Calculated properties

We ran HSE06 on ordered Mg₀.₆Hg₀.₄Se₀.₂Te₀.₈ [R3m, rhombohedral] (biaxially strained by +2% in the (0001) plane) and found that its strain component in the direction normal to (0001) is -1.512 %. When GdPtPO [P4/nmm] is calculated with r²SCAN, the DOS within ~0.2 eV of E_F is 0.332 states/eV per atom, the spin polarization around the Fermi energy is -7.89 % and the highest spin magnetic moment among all atomic sites is 6.747 Bohr magnetons. We ran r²SCAN on Mg₂ZnCoF₈ [P1̄, triclinic] ([100], [001] shear strain component = +2.25%) and found that its net magnetization is 0.2 μ_B/atom. When ordered ZnGa₀.₅In₀.₅ [Pmma, orthorhombic] is calculated with HSE06, the DOS within ~0.2 eV of E_F is 0.310 states/eV per atom. We ran HISS on MgNi₂Te₃ [P6₃22, hexagonal] (biaxially strained by -1.6% in the (0001) plane) and found that its mean atomic volume is 20 Å³/atom. When FeSi₂ [Fm3̄m, cubic] is calculated with HISS, the mean atomic volume is 12 Å³/atom. In the lab, FeSi2 (P4/mmm) shows a volume of 12.88 Å³/atom (diffraction). When BaAgIn₆ [P4/mmm, tetragonal] is calculated with HSE06 (remark: doubtful: it includes the strain energy of another functional's geometry), the formation enthalpy is -0.3 eV atom⁻¹. When YCoRuGe₂ [I4̄m2, tetragonal] is calculated with OFR2, the formation enthalpy is -0.6 eV atom⁻¹. When C₁₄H₂₀MnN₂S₁₀ [P1̄, triclinic] is calculated with r2SCAN+D3(BJ) (remark: doubtful), the electron band mass is 3.36 m₀. When LaIrSbO6 [P312] is calculated with MACE-MPA-0 (machine-learned potential) (remark: without LO-TO splitting), the ω_max(Γ) is 626 1/cm. When CaMnCl₆ [R3̄, rhombohedral] is calculated with HSE06, the calculated band gap is 2.1 eV. When Na₂CuF₄ [P2₁/c, monoclinic] (biaxially strained by -1.2% in the (010) plane) is calculated with r²SCAN, the distance from F to its farthest first-shell neighbor is 1.928 Å. When Li₂Pb₂Se₃ [C2/m, monoclinic] is calculated with r²SCAN, the mean atomic volume is 26 Å³/atom. When ordered In₀.₅Ga₀.₅VO₄ [P1̄, triclinic] is calculated with GGA-PBEsol, the calculated band gap is 1.9 eV. We ran LDA on AlInTe₃ [R3m, rhombohedral] and found that its hole conductivity effective mass (directional harmonic mean) is 0.341 m₀. We ran HSE06 on ScTa₂Ga₄ [I4/mmm, tetragonal] (biaxially strained by -0.75% in the (001) plane) and found that its calculated band gap is 0.0 eV. When AgCdCO₃H [P6̄m2, hexagonal] is calculated with SevenNet-0+D3(BJ) (machine-learned potential), the softest optical mode frequency at q = 0 (negative if unstable) is -132.6 1/cm. We ran HSE06 on Au₃NbS₃Se [R3m, rhombohedral] (in the unit cell of Ag₃NbS₃Se) and found that its electron band mass is 0.29 m₀. When ilmenite-type MgGeO3 [R-3] is calculated with rigid-ion Morse (force field) (remark: doubtful: it includes the strain energy of another functional's geometry), the energy per atom referenced to the P4mm structure is -294.4 meV per atom. We ran HSE06+BSE on CH₄N₂Se [Pnma, orthorhombic] (in the unit cell of CH₄N₂S) and found that its E_b^exc of the direct-exciton ground state is 1.087 eV, its photon energy of the first optically allowed exciton resonance is 3.258 eV and its index of refraction n at a wavelength of 589 nm accounting for electron-hole attraction is 2.094. When C6H2B2Cl2S4 [P-1] (at 2 GPa) is calculated with HSE06+D3, the mean atomic volume is 15 Å³/atom. We ran r²SCAN on Ti₅Cr [Cmmm, orthorhombic] and found that its formation enthalpy is 0.1 eV atom⁻¹. We ran vdW-DF3-opt1 on YAgCuIn [F-43m] and found that its softest optical mode frequency at q = 0 (negative if unstable) is 97.77 1/cm. We ran r²SCAN on Na₅InF₈ [C2/m, monoclinic] and found that its mean atomic volume is 15 Å³/atom. We ran r²SCAN on ordered CaI₁.₅Br₀.₅ [P3̄m1, trigonal] and found that its hole conductivity effective mass (directional harmonic mean) is 0.749 m₀. When Ag₇Cu₃ [C2/m, monoclinic] is calculated with MACE-MPA-0 (machine-learned potential), the formation enthalpy is 0.0 eV atom⁻¹. When La2Ni2O5 [C2/c] (at 6 GPa) is calculated with HSE06, the highest spin magnetic moment among all atomic sites is 1.678 Bohr magnetons. When Rh₃ReAs₄ [Pm, monoclinic] is calculated with r2SCAN+SOC, the DOS within ~0.2 eV of E_F is 0.480 states/eV per atom. When CaYCo [Cmcm, orthorhombic] (AFM, alternating (001) planes) is calculated with GGA-PBEsol, the mean atomic volume is 26 Å³/atom. We ran r²SCAN on Ti3SbO2 [P-3m1] and found that its mean atomic volume is 13 Å³/atom. We ran GGA-PBEsol on ordered W₀.₇₅Mo₀.₂₅O₃ [I4mm, tetragonal] (+2.4% axial strain along [100] at fixed cross-section) and found that its median of the optical transition energies is 4.019 eV, its total energy per atom referenced to zero strain is 11.91 meV per atom and its σ_uniaxial (tensile > 0) is 11.43 GPa. When NbCo₃ [I4/mmm, tetragonal] is calculated with LDA, the net magnetization is 0.4 μ_B/atom. When NbCo3 (C15, Fd-3m) is measured, the saturation moment per atom is 0.128 μB.